DFT results

MACE-MPA-0 (machine-learned potential) gives RuPdZnPb [P4mm] (remark: without LO-TO splitting) a highest-frequency Γ mode without LO–TO splitting of 147 1/cm.
r2SCAN gives Sr₄PdPb [Pmn2₁] (remark: doubtful: it includes the strain energy of another functional's geometry) an E_f of -0.52 eV atom⁻¹.
LDA predicts that CdI2-type SnSe₂ has a theoretical energy gap of 0.21 eV. Measurements on SnSe2 (P-3m1) find a band gap of 1.31 eV (indirect absorption edge at 5-300 K).
rSCAN predicts that a sheet of rhombohedral GeSe [R3m] (5 layers) (remark: doubtful) has an E_vac − E_F of 5.25 eV. As measured, GeSe (Pnma) has a work function of 5.27 eV (photoemission).
LAK gives PtRhCo4Ni2Al8 [I4/mmm] a near-Fermi-level density of states (DOS, window half-width ≈ 0.4 eV) of 0.313 states/eV per atom, a spin polarisation of the electronic states near the Fermi level of 12.68 % and a largest atomic spin magnetic moment of 1.044 Bohr magnetons.
SevenNet-0 (machine-learned potential) gives the (11-20) surface of Si₂CGe [P3m1] (3.5-Å-thick slab) a surface formation energy of 0.85 J/m².
PW91 predicts that the (10-10) surface of MoC [P6₃/mmc] (5.0-Å-thick slab) has a near-Fermi-level density of states (DOS, window half-width ≈ 0.2 eV) of 0.783 states/eV per atom.
r2SCAN gives ordered In₀.₅Al₀.₅N [Cm] a length of lattice vector a of 12.19 angstrom, a lattice parameter b of 3.306 angstrom and a unit cell dimension c of 7.921 angstrom.
PBE predicts that the (111) surface of cubic diamond (C) (hydrogen-terminated film, 16.4 Å thick) has a valence band maximum below the vacuum level of 3.37 eV.
PBEsol predicts that the (001) surface of B31 NiSi (14.0-Å-thick slab) has a near-Fermi-level density of states (DOS, window half-width ≈ 0.2 eV) of 0.429 states/eV per atom.
PBEsol predicts that Cs₂NbSbO₆ [Fm-3m] has an E_f of -1.93 eV atom⁻¹.
PBEsol predicts that Hf₃WO₈ [P1] (remark: doubtful: the cell and its end members may not have kept one structure) has an E_mix (ref. HfO₂ and WO₂, both P21/c) of 75.60 meV/atom.
PBE predicts that zinc-blende MgO has a highest phonon frequency at q = 0 for the cell used in the calculation of 517.6 1/cm.
PET-OMat-S (machine-learned potential) predicts that CsRbPt₃S₄ [Fmm2] has an E_f of -0.73 eV atom⁻¹.
PBE predicts that the (0001) surface of Ag₃Cd [P6₃/mmc] (9.5-Å-thick slab) has a near-Fermi-level density of states (DOS, window half-width ≈ 0.2 eV) of 0.448 states/eV per atom.
PBE gives the (001) surface of Ca₂Ag₇ [Cmcm] (21.4-Å-thick slab) a surface formation energy of 0.74 J/m².
PBE gives the (010) surface of TiNbB₂ [Amm2] (9.9-Å-thick slab) a near-Fermi-level density of states (DOS, window half-width ≈ 0.2 eV) of 0.648 states/eV per atom.
PBE gives the (111) surface of L12 Pd3Au [Pm-3m] (6.8 Å film) a near-Fermi-level density of states (DOS, window half-width ≈ 0.2 eV) of 1.552 states/eV per atom.
PBEsol gives the (100) surface of ordered Hf₀.₅Zr₀.₅O₂ [I-4m2] (8.0-Å-thick slab) a theoretical energy gap of 3.96 eV.
LDA gives the (110) surface of rock-salt ScN (9.6-Å-thick slab) an electron affinity of 3.39 eV.
PET-MAD-S 1.6 (machine-learned potential) predicts that ordered Sn₀.₅Ge₀.₅S₀.₅Se₀.₅ [R3m] (remark: doubtful: it relaxed to a cell whose proportions differ from the given one's by over 8%) has a Voigt–Reuss–Hill shear modulus of 16.28 GPa, a VRH Young's modulus of 40.53 GPa, an elastic constant C11 of 71.85 GPa, an elastic constant C12 of 20.91 GPa, an elastic constant C13 of 24.56 GPa and an elastic constant C33 of 20.26 GPa.
MACE-MPA-0 (machine-learned potential) gives Sr₄CuCoN₄ [C2/m] a B_0 of 62 GPa.
optB86b-vdW predicts that a sheet of NiSe [P4/nmm] (4 layers) has a theoretical energy gap of 0.00 eV.
rVV10 predicts that CdI2-type HfS₂ has an orientationally averaged effective hole mass (harmonic average) of 0.704 m0.
PBE gives Al₃P₂As [P3m1] (remark: doubtful: it includes the strain energy of another functional's geometry) an E_f of -0.57 eV atom⁻¹.
HSE06 gives the (11-20) surface of ordered Hg₀.₄Mg₀.₆S₀.₈Se₀.₂ [R3m] (6.2-Å-thick slab) a theoretical minimum direct band gap of 2.621 eV.
PBE gives the (110) surface of zircon-type HfSiO₄ (7.0-Å-thick slab) a theoretical energy gap of 4.22 eV. Measurements on bulk HfSiO4 (amorphous) find a band gap of 6.0 eV.
PBEsol predicts that the (110) surface of VNiSi [F-43m] (9.6 Å film) (remark: doubtful) has a near-Fermi-level density of states (DOS, window half-width ≈ 0.2 eV) of 0.737 states/eV per atom.
PBEsol predicts that the (10-10) surface of TaNb₂N₃ [P-62m] (13.4-Å-thick slab) (remark: doubtful: it includes the strain energy of another functional's geometry) has a surface formation energy of 2.91 J/m².
PBEsol predicts that SnPBr [Cm] has a crystallographic density D_x of 4.610 g/cm^3, an average nearest-neighbor distance ⟨d_NN⟩ of 2.617 angstrom, a length of lattice vector a of 13.13 angstrom, a lattice parameter b of 7.482 angstrom, a unit cell dimension c of 8.361 angstrom and an angle between the a and c axes of the conventional cell of 126.3 °.
LDA gives the (10-10) surface of wurtzite ZnO [P63mc] (11.4 Å film) a theoretical minimum direct band gap of 1.112 eV. Experiment gives bulk ZnO (P63mc) a band gap of 3.37 eV (powder, 10 K, photoluminescence).
r2SCAN gives TaWN₂ [Pmm2] a length of lattice vector a of 2.882 angstrom, a lattice parameter b of 2.906 angstrom and a unit cell dimension c of 5.026 angstrom.